Simulation summary

According to HISS, In4P2AsSb (Pmm2) has a calculated maximum gap around the Fermi energy of 0.760 eV and a calculated ε(lowest unoccupied) − ε(highest occupied) of 0.760 eV.

According to HSE06, a neutral missing tellurium atom (v_Te) (site 1 of 5) in Hg6SeTe5 (Pm) (24-atom supercell) has a calculated maximum gap around the Fermi energy of 0.347 eV and a calculated ε(lowest unoccupied) − ε(highest occupied) of 0.347 eV.

At the HISS level, neutral antisite scandium on the lanthanum sublattice (Sc_La) (site 2 of 2) in La3ScO6 (Amm2) (30-atom supercell) shows a calculated maximum gap around the Fermi energy of 5.527 eV and a calculated ε(lowest unoccupied) − ε(highest occupied) of 5.527 eV.

At the HSE06 level, N substituting for O (site 1 of 3) in Cs2CO3 (P21/c) (1 in 12) (remark: doubtful) shows a calculated maximum gap around the Fermi energy of 3.556 eV.

According to B3PW91, In6NAs5 (P3m1) has a calculated maximum gap around the Fermi energy of 0.412 eV and a calculated ε(lowest unoccupied) − ε(highest occupied) of 0.412 eV.

At the r2SCAN+D3(BJ) level, a neutral missing antimony atom (v_Sb) (site 3 of 6) in Sb6Se2Te7 (Cm) (45-atom supercell) shows a calculated maximum gap around the Fermi energy of 0.366 eV and a calculated ε(lowest unoccupied) − ε(highest occupied) of 0.000 eV.

At the r2SCAN+D3(BJ) level, Zr2TiGeO8 (P2) shows a calculated maximum gap around the Fermi energy of 3.492 eV and a calculated ε(lowest unoccupied) − ε(highest occupied) of 3.492 eV.

At the revPBE0 level, tin at the antimony position (Sn_Sb) in CrSbSe3 (Pnma) (1 out of 8) shows a calculated maximum gap around the Fermi energy of 0.932 eV, a calculated ε(lowest unoccupied) − ε(highest occupied) of 0.589 eV, a cell spin magnetic moment of 23 Bohr magnetons and a largest local spin magnetic moment μ_spin of 3.160 Bohr magnetons. Measurements on undoped CrSbSe3 (Pnma) find a band gap of 0.7 eV (polycrystal, resistivity against temperature).

At the HSE06 level, Ga7NiSb8 (P-4m2) (large pair separation) shows a calculated maximum gap around the Fermi energy of 0.294 eV and a calculated ε(lowest unoccupied) − ε(highest occupied) of 0.000 eV.

At the BEEF-vdW level, lithium at the germanium position (Li_Ge) in cubic In2Ge2O7 (1 out of 8) shows a calculated maximum gap around the Fermi energy of 1.306 eV and a calculated ε(lowest unoccupied) − ε(highest occupied) of 0.000 eV. Measurements on undoped In2Ge2O7 (C2/m) find a band gap of 4.43 eV.

At the LDA level, silicon at the nitrogen position (Si_N) in Sr2H3NO6 (P-62m) (doped with 25% silicon) shows a calculated maximum gap around the Fermi energy of 2.731 eV and a calculated ε(lowest unoccupied) − ε(highest occupied) of 0.000 eV.

At the HSE06 level, Fr5HF4 (I4/m) shows a calculated maximum gap around the Fermi energy of 3.764 eV and a calculated ε(lowest unoccupied) − ε(highest occupied) of 3.764 eV.

At the HSE06 level, 3R-GaSe shows a calculated maximum gap around the Fermi energy of 1.853 eV and a calculated ε(lowest unoccupied) − ε(highest occupied) of 1.853 eV. Experimentally, it has a band gap of 2.01 eV (295 K, photoluminescence peak).

According to r2SCAN+rVV10, a neutral I vacancy in Rb2ThCl2I4 (C2/m) (36-atom cell) has a calculated maximum gap around the Fermi energy of 3.058 eV and a calculated ε(lowest unoccupied) − ε(highest occupied) of 0.508 eV.

At the DD-RSH-CAM+SOC level, neutral antisite cadmium on the zinc sublattice (Cd_Zn) (site 3 of 3) in Cd3Hg2Zn3S8 (P3m1) (48-atom supercell) shows a calculated maximum gap around the Fermi energy of 1.994 eV and a calculated ε(lowest unoccupied) − ε(highest occupied) of 1.994 eV.

According to r2SCAN, a neutral missing nitrogen atom (v_N) (next to 3 Al and 1 In) in ordered In0.2Al0.8N (Imm2) (50-atom supercell) has a calculated maximum gap around the Fermi energy of 2.230 eV and a calculated ε(lowest unoccupied) − ε(highest occupied) of 0.652 eV. As measured, In0.2Al0.8N (alloy, P63mc) has a band gap of 4.24 eV (film, along c, 300 K, spectroscopic ellipsometry).

According to LDA, CdGa5Al5O16 (Cm) has a calculated maximum gap around the Fermi energy of 2.609 eV and a calculated ε(lowest unoccupied) − ε(highest occupied) of 2.609 eV.

At the HSE06 level, BeV2O6 (C2) shows a calculated maximum gap around the Fermi energy of 4.030 eV and a calculated ε(lowest unoccupied) − ε(highest occupied) of 4.030 eV.

At the PBEsol level, Si2CN4 (Pc) (remark: doubtful: it relaxed to a cell whose proportions differ from the given one's by over 8%) shows a calculated maximum gap around the Fermi energy of 4.279 eV and a calculated ε(lowest unoccupied) − ε(highest occupied) of 4.279 eV.

At the HSE06 level, a neutral Sc-on-Y antisite (site 2 of 3) in Y3Sc2GaN6 (Cm) (36-atom cell) shows a calculated maximum gap around the Fermi energy of 1.726 eV and a calculated ε(lowest unoccupied) − ε(highest occupied) of 1.726 eV.

At the TM level, Sn5PbSiO8 (P-4m2) (middle dopant pair) shows a calculated maximum gap around the Fermi energy of 1.267 eV and a calculated ε(lowest unoccupied) − ε(highest occupied) of 1.267 eV.

According to TPSS, La2W2O9 (P-1) has a calculated maximum gap around the Fermi energy of 3.112 eV and a calculated ε(lowest unoccupied) − ε(highest occupied) of 3.112 eV.

At the r2SCAN+rVV10 level, magnesium at the zinc position (Mg_Zn) in ZnTe (P6422) (1 out of 12) shows a calculated maximum gap around the Fermi energy of 1.121 eV and a calculated ε(lowest unoccupied) − ε(highest occupied) of 1.121 eV. In the lab, undoped ZnTe (phase not stated) shows a band gap of 2.26 eV (300 K, direct; zincblende and wurtzite not distinguished).

According to r2SCAN, CdZnSeTe (R3m) has a calculated maximum gap around the Fermi energy of 0.370 eV and a calculated ε(lowest unoccupied) − ε(highest occupied) of 0.370 eV.

At the PBE0 level, N substituting for O (3-fold site) in CaH2PbO2Br2 (Cm) (1 in 8) (remark: doubtful) shows a calculated maximum gap around the Fermi energy of 2.837 eV.

At the HSE06 level, RbZn2BO3Br2 (R32) shows a calculated maximum gap around the Fermi energy of 5.309 eV and a calculated ε(lowest unoccupied) − ε(highest occupied) of 5.309 eV. In experiments on it, the optical gap is 5.79 eV (UV absorption edge).

At the r2SCAN level, InAl4P2As3 (I-4m2) shows a calculated maximum gap around the Fermi energy of 1.651 eV and a calculated ε(lowest unoccupied) − ε(highest occupied) of 1.651 eV.

According to HISS, a neutral O vacancy in Rb2Zn2OS2 (C2/m) (28-atom cell) has a calculated maximum gap around the Fermi energy of 3.273 eV and a calculated ε(lowest unoccupied) − ε(highest occupied) of 3.273 eV.

At the SCAN level, yttrium at the scandium position (Y_Sc) in ScSbTe3 (Pnma) (doped with 25% yttrium) shows a calculated maximum gap around the Fermi energy of 0.711 eV and a calculated ε(lowest unoccupied) − ε(highest occupied) of 0.711 eV.

According to SOGGA11, orthorhombic CaZrO3 (Pnma) has a calculated maximum gap around the Fermi energy of 4.192 eV and a calculated ε(lowest unoccupied) − ε(highest occupied) of 4.192 eV.

At the HSE06 level, ruthenium at the zinc position (Ru_Zn) in B1 ZnO (1 out of 27) shows a calculated maximum gap around the Fermi energy of 1.780 eV and a calculated ε(lowest unoccupied) − ε(highest occupied) of 0.988 eV. As measured, undoped ZnO (wurtzite, P63mc) has a band gap of 3.37 eV.

At the PBEsol level, neutral hydrogen at an interstitial site (H_i) in Bi3InTe6 (Cmc21) (40-atom supercell) shows a calculated maximum gap around the Fermi energy of 0.325 eV and a calculated ε(lowest unoccupied) − ε(highest occupied) of 0.000 eV.